First-principles data

With PET-OMat-S (machine-learned potential), we obtain for tetragonal ordered PbZr0.5Ti0.5O3 (space group P4mm, tetragonal) (ε_biax = +1.2% in the (001) plane) a lowest optical phonon frequency at Γ (imaginary shown as negative) of -60.97 cm-1.

With GGA-PBEsol, we obtain for rhombohedral ordered Ge0.25Si0.75 (space group R3m, rhombohedral) a lowest optical phonon frequency at Γ (imaginary shown as negative) of 88.79 cm-1.

Calculations on trigonal AlGa2As3 (space group P3m1, trigonal) (ε_biax = -0.8% in the (10-10) plane) with GFN1-xTB (tight binding) yield a lowest optical phonon frequency at Γ (imaginary shown as negative) of 42.08 cm-1.

With MACE-MPA-0 (machine-learned potential), we obtain for NbSi3C2Ge2 (space group P3m1) a lowest optical phonon frequency at Γ (imaginary shown as negative) of 42.05 cm-1.

Calculations on CuFeMnO4 (space group Imma) with PET-OMat-S (machine-learned potential) (remark: doubtful: it relaxed to a cell whose proportions differ from the given one's by over 8%) yield a lowest optical phonon frequency at Γ (imaginary shown as negative) of -45.82 cm-1.

With MACE-MPA-0 (machine-learned potential), we obtain for trigonal PdCoMn (space group P3m1, trigonal) a lowest optical phonon frequency at Γ (imaginary shown as negative) of 48.63 cm-1.

With MACE-MPA-0 (machine-learned potential), we obtain for PtLiSi (space group F-43m) (+3% biaxial strain in the (001) plane, other dimensions held) a lowest optical phonon frequency at Γ (imaginary shown as negative) of 205.6 cm-1.

Calculations on trigonal ordered MoSSe0.5Te0.5 (space group P3m1, trigonal) (ε_biax = -3% in the (0001) plane) with PBE+D3(BJ) yield a lowest optical phonon frequency at Γ (imaginary shown as negative) of 35.71 cm-1.

Calculations on tetragonal B2PN (space group P-4m2, tetragonal) (ε_biax = -2.4% in the (001) plane) with GFN1-xTB (tight binding) yield a lowest optical phonon frequency at Γ (imaginary shown as negative) of 388.4 cm-1.

With GGA-PBE, we obtain for a sheet of AsI3 a lowest optical phonon frequency at Γ (imaginary shown as negative) of 27.47 cm-1.

With GGA-PBEsol, we obtain for FeSi-type RuSi (space group P213) (at 4.5 GPa) a lowest optical phonon frequency at Γ (imaginary shown as negative) of 167.1 cm-1.

With SCC-DFTB (tight binding), we obtain for 2H-Si (ε_biax = -0.5% in the (10-10) plane) a lowest optical phonon frequency at Γ (imaginary shown as negative) of 123.8 cm-1.

With SevenNet-l3i5 (machine-learned potential), we obtain for a two-dimensional (2D) nanosheet of ReSeTe a lowest optical phonon frequency at Γ (imaginary shown as negative) of 75.13 cm-1.

With r²SCAN, we obtain for Hf2PtNiGe2 (space group P-4m2) (+2% biaxial strain in the (001) plane) a lowest optical phonon frequency at Γ (imaginary shown as negative) of 104.8 cm-1.

Calculations on rhombohedral ordered Na0.5Li0.5Cl0.5Br0.5 (space group R3m, rhombohedral) (at a pressure of 0.5 GPa) with GGA-PBE yield a lowest optical phonon frequency at Γ (imaginary shown as negative) of 83.70 cm-1, an average electronic part of the relative permittivity of 2.924, a long-wavelength index of refraction (isotropic average) of 1.710 and an optical anisotropy Δn (ne − no) of -0.012.

With PET-MAD-S 1.6 (machine-learned potential), we obtain for Al2PAs (space group P-4m2) a lowest optical phonon frequency at Γ (imaginary shown as negative) of 127.6 cm-1.

Calculations on a two-dimensional (2D) nanosheet of Bi2S3 (biaxially strained in plane by -1%) with r²SCAN yield a lowest optical phonon frequency at Γ (imaginary shown as negative) of 31.25 cm-1.

Calculations on orthorhombic Nb2WTaP4 (space group Amm2, orthorhombic) with PET-OMat-S (machine-learned potential) yield a lowest optical phonon frequency at Γ (imaginary shown as negative) of 125.0 cm-1.

Calculations on orthorhombic ordered SrZr0.5Ti0.5O3 (space group Amm2, orthorhombic) with GGA-PBEsol yield a lowest optical phonon frequency at Γ (imaginary shown as negative) of 71.35 cm-1 and an average electronic part of the relative permittivity of 4.949.

Calculations on rhombohedral ordered CoSi0.25Ge0.75 (space group R3, rhombohedral) with GGA-PBEsol yield a lowest optical phonon frequency at Γ (imaginary shown as negative) of 156.0 cm-1.

With MACE-MPA-0 (machine-learned potential), we obtain for orthorhombic Ti2LaNaSe6 (space group Amm2, orthorhombic) a lowest optical phonon frequency at Γ (imaginary shown as negative) of -54.69 cm-1.

Calculations on trigonal In3Ni2 (space group P-3m1, trigonal) (ε_biax = +1% in the (0001) plane) with GGA-PBE yield a lowest optical phonon frequency at Γ (imaginary shown as negative) of 101.6 cm-1.

With GGA-PBEsol, we obtain for rhombohedral HgCsAs3O6 (space group R3, rhombohedral) a lowest optical phonon frequency at Γ (imaginary shown as negative) of 43.70 cm-1.

With PET-MAD-S 1.6 (machine-learned potential), we obtain for monoclinic ordered Hf0.125Ti0.875Si (space group Pm, monoclinic) a lowest optical phonon frequency at Γ (imaginary shown as negative) of 89.99 cm-1.

Experiment gives TiBaO3 (orthorhombic, Amm2) at ambient pressure a refractive index of 2.395 (at 589 nm, least principal value). Experiment gives TiBaO3 (tetragonal perovskite, P4mm) at ambient pressure an electronic permittivity of 5.3 (single crystal, ellipsometry). With GGA-PBEsol, we obtain for orthorhombic perovskite TiBaO3 (at a pressure of 5 GPa) a lowest optical phonon frequency at Γ (imaginary shown as negative) of -49.45 cm-1, an average electronic part of the relative permittivity of 6.464 and a long-wavelength index of refraction (isotropic average) of 2.542.

Calculations on hexagonal PbTe (space group P6_3/mmc, hexagonal) (ε_biax = -1.5% in the (0001) plane) with GFN1-xTB (tight binding) yield a lowest optical phonon frequency at Γ (imaginary shown as negative) of 54.24 cm-1.

Measurements on AlNaO2 (Pna21) find a refractive index of 1.566 (at 589 nm). Calculations on alpha-AlNaO2 (space group R-3m, rhombohedral) with DFT-LDA yield a lowest optical phonon frequency at Γ (imaginary shown as negative) of 211.9 cm-1, an average electronic part of the relative permittivity of 2.944, a long-wavelength index of refraction (isotropic average) of 1.716 and an optical anisotropy Δn (ne − no) of -0.058.

Calculations on tetragonal Al6TaTi (space group P4/mmm, tetragonal) with r²SCAN yield a lowest optical phonon frequency at Γ (imaginary shown as negative) of 145.4 cm-1.

With DFT-LDA, we obtain for tetragonal SnFe4Ti2C (space group P4/mmm, tetragonal) (at a pressure of 10 GPa) a lowest optical phonon frequency at Γ (imaginary shown as negative) of -262.2 cm-1.

With PBE+D4, we obtain for rhombohedral ordered CdSe0.5Te0.5 (space group R3m, rhombohedral) a lowest optical phonon frequency at Γ (imaginary shown as negative) of 26.74 cm-1.

Calculations on rhombohedral CrZrN2 (space group R-3m, rhombohedral) with MACE-MPA-0 (machine-learned potential) yield a lowest optical phonon frequency at Γ (imaginary shown as negative) of 132.7 cm-1.

Calculations on a two-dimensional (2D) nanosheet of BiAs3Se2Te4 (keeping the BiSb3Se2Te4 lattice) with PET-MAD-S 1.6 (machine-learned potential) yield a lowest optical phonon frequency at Γ (imaginary shown as negative) of -70.89 cm-1.